Simulation summary

monoclinic Mn2PBr [Cm], -2% uniaxial strain parallel to [100]
functional: PET-OMat-S (machine-learned potential)
remark: doubtful: it relaxed to a cell whose proportions differ from the given one's by over 8%
total energy per atom referenced to zero strain: 1.270 meV/atom
axial stress under uniaxial loading (tensile positive): -1.186 GPa

α-cristobalite SiO2 [P43212], at 2.5 GPa
functional: DFT (PBEsol)
calculated E_g (direct): 5.632 eV
measured: SiO2 (P42/mnm) at ambient pressure: optical gap = 8.75 eV (single crystal, 290 K, optical absorption threshold)

tetragonal FeCu [I4_1/amd]
functional: MACE-MPA-0 (machine-learned potential)
mean atomic volume: 11.9 Å³ per atom

calcite-type iron(III) borate, ferromagnetic order
functional: rSCAN
remark: doubtful: it includes the strain energy of another functional's geometry
formation enthalpy: -2.11 eV atom⁻¹